Computed values

formula, space group, case, theory, remark, net magnetization [Bohr magnetons per atom], lab value
Co6Fe5Pt, "Pmmm, #47", -, RPBE, -, 1.95, -
Ba2CoO6S, "C2, #5", -, r²SCAN, -, 0.30, -
F12Fe3Rb4Zn, "R-3m, #166", -, r²SCAN, -, 0.60, -
Cu2H3IO3, "R-3m, #166", -, GGA-PBEsol, -, 0.10, -
CrPtO2, C2/m, -1% biaxial strain in the (010) plane, GGA-PBEsol, -, 0.00, -
SnTi, "P-3m1, #164", -, r2SCAN+rVV10, -, 0.64, -
Cr2MnO4, "Fd-3m, #227", -, rSCAN, -, 0.14, saturation moment per atom = 0.171 μB (spinel)
CsNaO3V, "Cmcm, #63", -, r²SCAN, -, 0.17, -
AsCoRh, "P-62m, #189", at 2 GPa, GGA-PBEsol, -, 0.37, -
alpha′-CoFe, -, -, GGA-PBEsol, -, 2.22, "net moment = 2.42 μB/atom (at room temperature, by vibrating sample magnetometry, on an annealed powder)"
FeCoNi, P3m1, +1% biaxial strain in the (0001) plane, GGA-PBE, -, 1.61, "unstrained Fe0.3333Co0.3333Ni0.3333 (alloy, Fm-3m): saturation moment per atom = 1.7 μB (5 K, SQUID magnetometry)"
Co7Ni, "Pmm2, #25", -, LAK, -, 1.66, -
Gd2O2Se, "P-3m1, #164", -, WC, -, 2.80, -
Fe2LaO6Sr, "P4/mmm, #123", -, GGA-PBEsol, -, 0.63, -
Fe3Ni5Pt4, "Pmmm, #47", -, PW91, -, 1.13, -
MnBi2Se2Te2, R3m, "+2% biaxial strain in the (0001) plane, other dimensions held", LDA, -, 0.71, -
Fe2MnNi9, "P-3m1, #164", +1.5% (0001) biaxial strain, r²SCAN, -, 1.35, -
FeMg3O8Si2, "Pmc21, #26", -, revPBE, -, 0.29, -
AlCoGaPd, "P4mm, #99", -, rSCAN, -, 0.22, -
FeMnO8Ti4, "F-43m, #216", -, PBE+U, -, 0.49, -
CrVO4-type O4PV, "Cmcm, #63", uniaxial strain ε = -1.2% along [100], PW91, not the ground state, 0.33, -
Ba2O6RuV, "P4/mmm, #123", shear strain of +3.6% between the [100] and [001] directions, r²SCAN, doubtful, 0.20, -
FeMnPd6, "P4/mmm, #123", "(001) in-plane biaxial strain of +1.5%, no out-of-plane cell relaxation", GGA-PBEsol, -, 1.09, -
Co3Cu2Ni, "Cm, #8", "uniaxial strain ∥ [010]: +2%, transverse dimensions constant", GGA-PBE, -, 0.93, -
BaLaFe2O6, Fm-3m, -, WC, -, 0.68, -
ScTiCo4, F-43m, on the lattice of ScZrCo4, WC, -, 0.39, -
cubic perovskite F3KNi, -, uniaxial strain ε = +2.4% along [110], GGA-PBE, -, 0.00, -
Fe6Ge3LuSi3, "P-6m2, #187", uniaxial strain ε = +2.4% along [0001], vdW-DF-C09, -, 0.60, -
LaMnO3Rb, "Imm2, #44", at 2 GPa, GGA-PBE, -, 0.57, -
CrO6Se2, "P21/c, #14", -, r²SCAN, -, 0.22, -
SSe3VZr, "P3m1, #156", -, PBE+D3(BJ), -, 0.17, -
CrVS4, P-6m2, +2.25% shear strain between [11-20] and [0001], LDA, -, 0.00, -